DFT results

Measurements on LiSn (P2/m) find a band gap of 0 eV (metallic, no gap).
Task: estimate the r2SCAN result for LiSn (R-3m).
Answer: calculated band gap 0.0 eV

In the lab, BCs3P2 (C2/c) shows a volume of 36.78 Å³/atom (diffraction).
Q: What does r2SCAN+rVV10 give for BCs3P2 (R-3m)?
A: The V/N is 34 Å³ per atom.

Q: What does r2SCAN give for AgBa2O6Re (Fm-3m)?
A: The electronic contribution to the dielectric constant from r2SCAN is 5.10.

Task: estimate the r2SCAN result for AgCa2Li (Fm-3m).
Answer: mass density 2.98 g/cm^3, decomposition energy ΔE_d (compound minus competing phases) 47 meV/atom, E_coh 2.29 eV/atom and total DOS at the Fermi energy 0.97 per eV per atom